DFT results

* L12 Fe3Ni: r²SCAN largest atomic magnetic moment 2.94 Bohr magnetons, magnetisation μ0M 2.29 T, magnitude of the spin polarisation of the Fermi-level density of states 74 %, ferromagnetic stabilization energy relative to the lowest competing magnetic order 110 meV per magnetic atom
* GaO4Pt [I41md]: r²SCAN largest atomic magnetic moment 0.30 Bohr magnetons, magnetisation μ0M 0.19 T, magnitude of the spin polarisation of the Fermi-level density of states 93 %, ferromagnetic stabilization energy relative to the lowest competing magnetic order 18 meV per magnetic atom
* Pb3Sc5 [P63/mcm]: r²SCAN (remark: the magnetic order is undecided) largest atomic magnetic moment 0.08 Bohr magnetons, magnetisation μ0M 0.03 T, magnitude of the spin polarisation of the Fermi-level density of states 10 %, ferromagnetic stabilization energy relative to the lowest competing magnetic order 0.0 meV per magnetic atom
* Fe2Ga3Mn4 [P-3m1]: r²SCAN largest atomic magnetic moment 3.48 Bohr magnetons, magnetisation μ0M 1.80 T, magnitude of the spin polarisation of the Fermi-level density of states 35 %, ferromagnetic stabilization energy relative to the lowest competing magnetic order 20 meV per magnetic atom
* Fe7Mn6 [I4/mmm]: r²SCAN largest atomic magnetic moment 3.41 Bohr magnetons, magnetisation μ0M 0.13 T, magnitude of the spin polarisation of the Fermi-level density of states 8 %, ferromagnetic stabilization energy relative to the lowest competing magnetic order -52 meV per magnetic atom
* Fe3NbO14Si2Sr3 [P321]: r2SCAN+U (remark: the magnetic order is undecided) largest atomic magnetic moment 3.82 Bohr magnetons, magnetisation μ0M 0.19 T, ferromagnetic stabilization energy relative to the lowest competing magnetic order -24 meV per magnetic atom [experiment: ordered moment = 3.87 μB (for Fe, 1.8 K, neutron powder diffraction)]
* Cu5O13TlV3 [P-1]: r2SCAN+U (remark: the magnetic order is undecided) largest atomic magnetic moment 0.72 Bohr magnetons, magnetisation μ0M 0.00 T, ferromagnetic stabilization energy relative to the lowest competing magnetic order -7 meV per magnetic atom
* TbTiSi [P4/nmm]: r²SCAN (remark: 4f moments left out) largest atomic magnetic moment 0.69 Bohr magnetons, magnetisation μ0M 0.04 T, magnitude of the spin polarisation of the Fermi-level density of states 19 %, ferromagnetic stabilization energy relative to the lowest competing magnetic order -5 meV per magnetic atom [experiment: ordered moment = 8.5 μB (for Tb, 2 K, neutron powder diffraction)]